r²SCAN predicts that rhombohedral KO3Br(11-20) in R3m (slab thickness = 17.8 Å) has a surface energy per unit area of 0.2 J/m2.
GGA-PBE gives δ2-MoN(10-10) (slab thickness = 7.5 Å) an average DOS within approximately ±0.2 eV of the Fermi level of 0.872 states/eV per atom.
GGA-PBEsol gives rocksalt YN a polycrystalline shear modulus in the Voigt-Reuss-Hill approximation of 129.5 GPa, a Young's modulus E in the Hill approximation of 310.0 GPa, a c11 of 350.7 GPa, a c12 of 80.23 GPa, a c44 of 125.9 GPa and a ν (Hill average) of 0.197.
MACE-MPA-0 (machine-learned potential) predicts that orthorhombic CoCuSi2(010) in Pmn21 (slab thickness = 10.3 Å) has a surface energy per unit area of 1.7 J/m2.
GGA-PBEsol predicts that silicon incorporated on the aluminum sublattice (Si_{Al}) (site 1 of 2) in monoclinic ordered Ga0.6Al0.4N in Cm (on 1 of 6 sublattice sites) has a lattice constant a of 10.44 Å, a unit-cell edge length b of 3.143 Å, a unit-cell parameter c of 7.699 Å, an average bond length at the dopant site (4 nearest neighbors) of 1.785 Å and a relative variation of the volume per atom of -0.247 %.
MACE-MPA-0+D3(BJ) (machine-learned potential) predicts that silicon incorporated on the antimony sublattice (Si_{Sb}) (site 2 of 4) in triclinic Ga3Al3As2Sb4 in P1 (on 1 of 8 sublattice sites) has an energy of substitution of 0.7 eV.
GGA-PBEsol predicts that a (010) film of Sc2Pt3Si2 (about 13 Å thick, with hafnium in place of the outermost scandium) has a vacuum work function of 4.2 eV.
r²SCAN gives rutile CrO2(001) (slab thickness = 5.8 Å) a highest spin magnetic moment among all atomic sites of 2.770 Bohr magnetons.
HSE gives rhombohedral Zr2IrAuSn2(11-20) in R3m (slab thickness = 9.0 Å) a conduction band minimum below the vacuum level of 4.1 eV.
MACE-MPA-0 (machine-learned potential) gives trigonal MgCd3Zn2O6 in P3m1 a formation energy per atom of -1.5 eV per atom.
r2SCAN+rVV10 gives a neutral O vacancy (4-fold site) in ScTaO4 in C2/c (24-atom cell, from the pure elements) (remark: doubtful: it includes the strain energy of another functional's geometry) an E_form of 6.3 eV.
GGA-PBEsol predicts that the (010) surface of LiSr2Ge3 in Pnnm (17.6 Å film) has an average DOS within approximately ±0.2 eV of the Fermi level of 0.210 states/eV per atom.
r²SCAN predicts that IrRhAl2 in P4/mmm has a formation energy per atom of -1.1 eV per atom.
LDA gives V3Al3BiSb2 in C2 an average DOS within approximately ±0.4 eV of the Fermi level of 0.611 states/eV per atom, a spin polarisation near the Fermi level of 7.49 %, a highest spin magnetic moment among all atomic sites of 0.419 Bohr magnetons and a ΔH_mix relative to VAlBi (P3112) and VAlSb (P3112) of 6.635 meV per atom.
PBE+D3(BJ) gives a sheet of ZrMoS4 in Cm (1 layer) a formation energy per atom of -1.0 eV per atom.
In experiments on the (111) surface of Mo (Im-3m), the work function is 4.3 eV (single crystal, (111) face, thermionic emission). GGA-PBE predicts that the (111) surface of Mo in Im-3m (8.1 Å film) has a vacuum work function of 4.0 eV.
TPSS predicts that a neutral La vacancy in Mg2LaTe3F in P-6m2 (under +1.6% of biaxial strain in the (0001) plane (on the ordered crystal's own axes), 28-atom cell) has a calculated maximum bandgap in the neighbourhood of the Fermi energy of 1.749 eV and a calculated E_LUMO − E_HOMO of 0.000 eV.
GGA-PBEsol predicts that a sheet of trigonal VS2 in P-3m1 (1L) (remark: doubtful: it includes the strain energy of another functional's geometry) has a formation energy per atom of -0.9 eV per atom.
rev-vdW-DF2 gives a sheet of tetragonal ordered FeS0.5Se0.5 in P4mm (1L) (remark: doubtful) a vacuum work function of 5.0 eV.
WC predicts that magnesium incorporated on the gallium sublattice (Mg_{Ga}) (next to 4 Sb) in orthorhombic In2Ga4P3Sb3 in Pmm2 (on 1 of 8 sublattice sites) (remark: doubtful: it includes the strain energy of another functional's geometry) has an energy of substitution of 0.2 eV.
GGA-PBE gives the (001) surface of reidite (ZrSiO4) in I41/a (5.3 Å film) a ⟨dNN⟩ of 1.747 Å, a distance between the top and bottom atomic planes of the slab of 4.327 Å and a shortest interatomic distance of 1.678 Å.
HSE06@PBE predicts that tetragonal BaO2(110) (slab thickness = 13.3 Å) (remark: doubtful: the cell, or its vacuum, may be too small for this result) has a conduction band minimum below the vacuum level of 0.7 eV.
GGA-PBE gives a sheet of ScFeCl6 a ⟨dNN⟩ of 2.422 Å, a thickness t measured between outermost atomic centres of 2.808 Å, a lattice constant a of 6.333 Å, a mean Sc–neighbor distance (6 nearest neighbors) of 2.501 Å and a mean Fe–neighbor distance (6 nearest neighbors) of 2.411 Å.
Experimentally, Sr2OI2 (Ibam) has a volume of 31.09 Å³/atom (173 K, diffraction). GGA-PBE predicts that Sr2OI2 in Ibam has a V/N of 33 Å3/atom.